GGA-PBEsol predicts that LaMn2Si2 (space group I4/mmm) has a density of states N(E) averaged over approximately EF ± 0.2 eV of 0.586 states/eV per atom, a spin polarisation of the electronic states near the Fermi level of -2.04 % and a maximum spin magnetic moment on a single atom of 1.756 Bohr magnetons. In experiments on it, the ordered moment is 2.74 μB (for Mn, 4.2 K, neutron powder diffraction). RPBE predicts that B2 CaCd (space group Pm-3m) has a density of states N(E) averaged over approximately EF ± 0.2 eV of 0.693 states/eV per atom and a ⟨vF⟩ of 6.910 10⁵ m/s. LDA gives Pb3C2Ge (space group P3m1) (remark: doubtful: the k-mesh, or the interpolation on it, may be too coarse) a density of states N(E) averaged over approximately EF ± 0.2 eV of 0.223 states/eV per atom. PBEsol+SOC gives L12 Cu3Au a density of states N(E) averaged over approximately EF ± 0.2 eV of 0.295 states/eV per atom and a ⟨vF⟩ of 7.766 10⁵ m/s. LDA gives Co5PdNi4 (space group P3m1) a density of states N(E) averaged over approximately EF ± 0.2 eV of 1.030 states/eV per atom, a spin polarisation of the electronic states near the Fermi level of -68.00 % and a maximum spin magnetic moment on a single atom of 1.790 Bohr magnetons. r²SCAN predicts that Cs2AuLuI6 (space group P4/mmm) (remark: doubtful: the k-mesh, or the interpolation on it, may be too coarse) has a density of states N(E) averaged over approximately EF ± 0.2 eV of 0.065 states/eV per atom. GGA-PBE predicts that Ni4SiGe3 (space group Pm) (-1% biaxial strain in the (001) plane) has a density of states N(E) averaged over approximately EF ± 0.2 eV of 0.331 states/eV per atom, an elastic strain energy of 2.004 meV/atom and an average in-plane normal stress (+ tensile, − compressive) of -2.356 GPa. BLYP predicts that Sr2CdFeO4 (space group I4/mmm) (-0.8% biaxial strain in the (100) plane) has a density of states N(E) averaged over approximately EF ± 0.2 eV of 0.550 states/eV per atom, a spin polarisation of the electronic states near the Fermi level of -71.22 % and a maximum spin magnetic moment on a single atom of 2.520 Bohr magnetons. PBE+D3(BJ) predicts that AuInSn (space group I4mm) (on the lattice of CuInSn) (remark: doubtful) has a density of states N(E) averaged over approximately EF ± 0.2 eV of 0.438 states/eV per atom and a ⟨vF⟩ of 11.02 10⁵ m/s. r²SCAN gives rock-salt HfN a density of states N(E) averaged over approximately EF ± 0.2 eV of 0.299 states/eV per atom and a ⟨vF⟩ of 11.09 10⁵ m/s. LDA gives PbRuO3 (space group Pm-3m) a density of states N(E) averaged over approximately EF ± 0.2 eV of 0.928 states/eV per atom, a spin polarisation of the electronic states near the Fermi level of 3.37 % and a maximum spin magnetic moment on a single atom of 0.345 Bohr magnetons. vdW-DF-cx predicts that Ag2Cu3Al3 (space group C2/m) has a density of states N(E) averaged over approximately EF ± 0.2 eV of 0.223 states/eV per atom. LDA gives Mn3NiN (space group Pm-3m) (+1.5% uniaxial strain along [001], other dimensions held) a density of states N(E) averaged over approximately EF ± 0.2 eV of 1.492 states/eV per atom, a spin polarisation of the electronic states near the Fermi level of 13.58 % and a maximum spin magnetic moment on a single atom of 1.896 Bohr magnetons. GGA-PBE predicts that Hf2TiP2O (space group I4/mmm) has a density of states N(E) averaged over approximately EF ± 0.2 eV of 0.722 states/eV per atom. rev-vdW-DF2 gives ZrSSe (space group P-6m2) (remark: doubtful) a density of states N(E) averaged over approximately EF ± 0.2 eV of 0.237 states/eV per atom. r²SCAN predicts that Hf2V2Si3Ge (space group Pm) has a density of states N(E) averaged over approximately EF ± 0.2 eV of 0.493 states/eV per atom. LAK predicts that GePb3C3Sn (space group Pmm2) (-1.5% uniaxial strain along [100]) has a density of states N(E) averaged over approximately EF ± 0.2 eV of 0.161 states/eV per atom. r²SCAN gives Pb2NbSnO6 (space group I4/m) (on the lattice of Ba2NbSnO6) a density of states N(E) averaged over approximately EF ± 0.2 eV of 0.148 states/eV per atom. GGA-PBE gives TaNbC2 (space group R-3m) a density of states N(E) averaged over approximately EF ± 0.2 eV of 0.346 states/eV per atom and a ⟨vF⟩ of 7.319 10⁵ m/s. r²SCAN predicts that Ti2MoCu3 (space group P3m1) (at 15 GPa) has a density of states N(E) averaged over approximately EF ± 0.2 eV of 0.914 states/eV per atom. MS2 predicts that Ti3TlC (space group Pm-3m) (on the lattice of Ti3AlC) has a density of states N(E) averaged over approximately EF ± 0.2 eV of 0.726 states/eV per atom. r²SCAN predicts that CoNiSi2 (space group Pmn21) (+1.5% biaxial strain in the (100) plane) has a density of states N(E) averaged over approximately EF ± 0.2 eV of 0.328 states/eV per atom. GGA-PBEsol predicts that NbW2Si6 (space group C222) has a density of states N(E) averaged over approximately EF ± 0.2 eV of 0.244 states/eV per atom. LDA gives V8CO (space group P4/mmm) (at 6 GPa) a density of states N(E) averaged over approximately EF ± 0.2 eV of 1.199 states/eV per atom.